[PBE] cobalt nickel silicide Co3NiSi8 (No. 166), -1% axial strain in the [1-100] direction: average DOS within approximately ±0.4 eV of the Fermi level = 0.276 states/eV per atom, strain energy Es = 0.805 meV atom⁻¹, uniaxial stress (+ tensile, − compressive) = -1.948 GPa
[PBEsol] Ba4Mg2In2Si3Ge (Fmm2), -1% uniaxial strain along [001]: average DOS within approximately ±0.4 eV of the Fermi level = 0.488 states/eV per atom, strain energy Es = 0.836 meV atom⁻¹, uniaxial stress (+ tensile, − compressive) = -0.863 GPa
[PBE] GeBiGaTe4 (No. 3), at the lattice parameters of GeBiSbTe4: average DOS within approximately ±0.4 eV of the Fermi level = 0.308 states/eV per atom
[PBEsol] ruthenium cobalt nickel silicide RuCoNi2Si8 (No. 10), -3% (001) biaxial strain, out-of-plane dimension fixed: average DOS within approximately ±0.4 eV of the Fermi level = 0.224 states/eV per atom
[LDA] intermetallic MnFe2Co4Ni5 (No. 47), +3.6% [001] uniaxial strain, lateral dimensions fixed: average DOS within approximately ±0.4 eV of the Fermi level = 1.204 states/eV per atom, electron spin polarization in an energy window around EF = -16.48 %, largest single-site spin moment (m_max) = 2.629 μ_B
[revTPSS] barium strontium tin silicide Ba2Sr2Sn3Si5 (No. 8): average DOS within approximately ±0.4 eV of the Fermi level = 0.209 states/eV per atom
[rev-vdW-DF2] AlB2N3 (P3m1), at 1 GPa (remark: doubtful): average DOS within approximately ±0.4 eV of the Fermi level = 0.290 states/eV per atom
[RPBE] intermetallic Ir2PtCuAl8 (No. 21), +2.4% axial strain in the [001] direction (remark: doubtful: the average over energy may be far from the value at the Fermi level itself, and can even change the other way): average DOS within approximately ±0.4 eV of the Fermi level = 0.425 states/eV per atom
[LDA] hafnium zirconium titanium nitride Hf2Zr2Ti3N7 (No. 160), +0.75% isotropic strain within the (0001) plane: average DOS within approximately ±0.4 eV of the Fermi level = 0.349 states/eV per atom, strain energy Es = 1.775 meV atom⁻¹, mean in-plane normal stress in the tension-positive convention = 3.700 GPa
[PBE] chromium niobium tungsten nitride Cr3Nb2WN6 (No. 65): average DOS within approximately ±0.4 eV of the Fermi level = 0.510 states/eV per atom, electron spin polarization in an energy window around EF = -0.33 %, largest single-site spin moment (m_max) = 2.405 μ_B
[PBE] indium copper oxide InCu3O2 (No. 67): average DOS within approximately ±0.4 eV of the Fermi level = 0.221 states/eV per atom
[PBE] MoW2S9 (Cmmm), at 1 GPa: average DOS within approximately ±0.4 eV of the Fermi level = 0.639 states/eV per atom
[r2SCAN] mu-Nb7Co6, -0.75% isotropic strain within the (0001) plane: average DOS within approximately ±0.4 eV of the Fermi level = 1.030 states/eV per atom
[r2SCAN] kagome FeGe, FM spin arrangement: average DOS within approximately ±0.4 eV of the Fermi level = 0.550 states/eV per atom, electron spin polarization in an energy window around EF = -4.19 %, largest single-site spin moment (m_max) = 2.259 μ_B; vs expt.: FeGe (P6/mmm): ordered moment 1.6 μB (single crystal, for Fe, 4.2 K, single-crystal neutron diffraction)
[PBE+D3(BJ)] MoReS2Se2 (Pm): average DOS within approximately ±0.4 eV of the Fermi level = 0.186 states/eV per atom
[LDA (VWN)] Ti2NbCo9 (Cmmm): average DOS within approximately ±0.4 eV of the Fermi level = 1.354 states/eV per atom
[SCAN] zirconium aluminum carbide Zr4Al3C6 (No. 194): average DOS within approximately ±0.4 eV of the Fermi level = 0.086 states/eV per atom
[PBE] TiMo2NbO8 (Cmm2), on the lattice of TiV2NbO8: average DOS within approximately ±0.4 eV of the Fermi level = 0.389 states/eV per atom
[LAK] tungsten molybdenum nitride WMo2N3 (No. 8): average DOS within approximately ±0.4 eV of the Fermi level = 0.442 states/eV per atom
[r2SCAN+SOC] titanium niobium oxide Ti3NbO8 (No. 10), -1.5% isotropic strain within the (100) plane (remark: doubtful): average DOS within approximately ±0.4 eV of the Fermi level = 0.298 states/eV per atom
[vdW-DF-cx] pyrite-type PdSe2, +3% (010) biaxial strain, out-of-plane dimension fixed: average DOS within approximately ±0.4 eV of the Fermi level = 0.591 states/eV per atom
[PBE] lead zirconium nickel oxide Pb2Zr2Ni3O8 (No. 139): average DOS within approximately ±0.4 eV of the Fermi level = 0.284 states/eV per atom, electron spin polarization in an energy window around EF = -14.47 %, largest single-site spin moment (m_max) = 0.472 μ_B
[SCAN] lithium molybdenum oxide LiMo2O4 (No. 227): average DOS within approximately ±0.4 eV of the Fermi level = 0.454 states/eV per atom
[PBE+D3(BJ)] HfTi4Se10 (P-3m1), -0.75% biaxial strain in the (0001) plane: average DOS within approximately ±0.4 eV of the Fermi level = 0.300 states/eV per atom, strain energy Es = 1.224 meV atom⁻¹, mean in-plane normal stress in the tension-positive convention = -1.026 GPa